Simulation summary

Formula; Symmetry; Method; Result; experimental value
niobium dioxychloride; P2_1/m; hybrid DFT (HSE06); calculated E_g^dir 4.17 eV; -
beta-copper monoiodide; P-3m1; r²SCAN, averaged at 300 K; direction-averaged hole mass 2.39 mₑ; CuI (γ, F-43m): hole mass 1.4 m_e
potassium germanium tribromide; R3c; r²SCAN+rVV10; "maximum thickness-extensional electromechanical coupling k_t² 46.5 %; e_33,max 0.91 C/m2; max. clamped-film piezoelectric constant e31,f 0.42 C/m2; maximum energy harvesting figure of merit e31,f²/ε 1.3 GPa; d_h 88.2 pC/N; highest piezoelectric coupling k² for thickness-shear vibration 19.5 %"; -
Li2BaTiO4; I-42m; DFT (r2SCAN); formation energy -2.87 eV per atom; -
Si3P2; P3m1; DFT (r2SCAN); ε_∞ (r2SCAN) 8.72; -
cubic KSF; Fm-3m; vdW-DF-cx; V/N 14.9 Å^3/atom; volume 14.95 Å³/atom (298 K, diffraction)
Na3HgTl; R3m; DFT (r2SCAN); "density ρ 6.08 g/cm^3; energy relative to competing phases 25 meV atom⁻¹; cohesive energy 1.32 eV per atom; total density of states (TDOS) at E_F 0.31 per eV per atom"; -
Ag2BaSnTe4; I222; r²SCAN+rVV10; "density ρ 6.08 g/cm^3; cohesive energy 3.39 eV per atom; total density of states (TDOS) at E_F 0.032 per eV per atom"; -